DFT results

Formula, Symmetry, Case, lab value, Method, Remark, Result
Cd₂HgTe₃, P3m1, -, -, PET-OMat-S+D3(BJ) (machine-learned potential), -, volume 35 Å³/atom
MoSSe, -, "2D form, under an in-plane biaxial strain of +2%", -, PET-OMAD-S (machine-learned potential), -, "energy relative to the unstrained cell 10.77 meV/atom; mean in-plane stress, positive in tension 2.831 N/m"
AgCuAl2, Cm, +0.8% uniaxial strain along [001], -, DFT (PBE), -, computed band gap 0.0 eV
In3P2As, P3m1, -, -, GFN1-xTB (tight binding), without LO-TO splitting, highest zone-center phonon 337 cm-1
hexagonal potassium antimonide, -, at 4.5 GPa, K3Sb (P63/mmc) at ambient pressure: volume 42.02 Å³/atom (diffraction), vdW-DF-cx, -, volume 34 Å³/atom
moschelite (mercurous iodide), I4/mmm, -, "band gap 2.37 eV (at 300 K, by optical absorption, on a single crystal)", HSE06@PBE, -, computed band gap 2.2 eV
In2GaAlAs4, P-4m2, -, -, PBE+D3, -, formation energy -0.3 eV/atom
indium arsenide, P6₃/mmc, -, "InAs (zincblende, F-43m): bulk modulus 60 GPa", DFT (PBE), -, bulk modulus 59 GPa
Al2TeSe, R3m, -, -, DFT-LDA, doubtful, electron effective mass 0.38 m_e
PbTiO3, Amm2, on the lattice of BaTiO3, "unstrained PbTiO3 (P4mm): electronic permittivity 7 (300 K), refractive index 2.668 (ceramic, at 633 nm)", DFT (PBE), -, mean electronic relative permittivity 7.160; long-wavelength refractive index (mean over directions) 2.676
antiperovskite Ca₃SnO, -, under +6.75% shear between [001] and [110], -, SevenNet-l3i5 (machine-learned potential), without LO-TO splitting, highest zone-center phonon 286 cm-1
BaMn₂As₂O₈, R3̄, -, -, PBE+U, -, magnetic moment 0.0 μB/atom
ZnAl2O4, Fd-3m, on the lattice of ZnGa2O4, "unstrained ZnAl2O4 (Fd-3m): highest zone-centre phonon 758 cm⁻¹ (single crystal, Raman)", DFT (PBEsol), without LO-TO splitting, highest zone-center phonon 668 cm-1
K₂As₂SnS₆, P3̄, -, "volume 25.59 Å³/atom (293 K, diffraction)", DFT (PBE), -, volume 27 Å³/atom
SnZn₃O₄, Cm, -, -, DFT-LDA, doubtful, hole mass (harmonic mean over directions) 1.659 m_e
α-Sr3P2O8, R-3m, -1% uniaxial strain along [11-20], -, PBE0@PBE, -, computed smallest direct gap 8.424 eV